[GGA-PBEsol] Ti2Pt3Rh3 (R-3m), on the lattice of Ti2Zn3Rh3: density of states within about 0.2 eV of the Fermi energy = 0.534 states/eV per atom
[r²SCAN] tetragonal Mg₃NbAu₄ (#123): cell parameter a = 3.109 Å, c-axis lattice parameter = 14.40 Å, crystallographic density D_x = 11.38 g/cc, average nearest-neighbor distance ⟨d_NN⟩ = 2.831 Å, shortest Au–X distance (X in the first shell) = 2.821 Å, longest Au bond length in the first coordination shell = 3.109 Å
[MACE-MPA-0 (machine-learned potential)] RuPtCuAl (F-43m): lowest zone-center optical phonon frequency (negative if imaginary) = 123.9 1/cm
[r²SCAN] orthorhombic Hf₂TiFe₄Ge₄ (#71) (remark: doubtful): E_form = -0.35 eV atom⁻¹
[GGA-PBEsol] tetragonal AgCu₂I₄ (#111), +1% biaxial strain in the (110) plane: density of states within about 0.2 eV of the Fermi energy = 0.737 states/eV per atom, E(ε) − E(0) = 0.751 meV atom⁻¹, average in-plane stress (tensile positive) = 0.390 GPa
[r²SCAN+D3(BJ)] orthorhombic C₆H₁₁NO₂ (#33), at 6 GPa: cell parameter a = 10.30 Å, b-axis length = 5.796 Å, c-axis lattice parameter = 8.715 Å, crystallographic density D_x = 1.649 g/cc, average nearest-neighbor distance ⟨d_NN⟩ = 1.106 Å, shortest O–X distance (X in the first shell) = 1.254 Å
[GGA-PBEsol] corundum-type V₂O₃ (#167), +3% uniaxial strain along [11-20] (remark: doubtful): mean atomic volume = 9.5 Å³/atom; vs observed: unstrained V2O3 (R-3c): volume = 9.88 Å³/atom (diffraction)
[PET-OMat-S (machine-learned potential)] rhombohedral Pb₂CdSn₂S₅ (#166): Hill shear modulus = 8.85 GPa, Young's modulus E in the Hill approximation = 25.21 GPa, elastic stiffness c11 = 68.20 GPa, elastic stiffness c12 = 52.61 GPa, elastic stiffness c13 = 44.01 GPa, elastic stiffness c33 = 80.01 GPa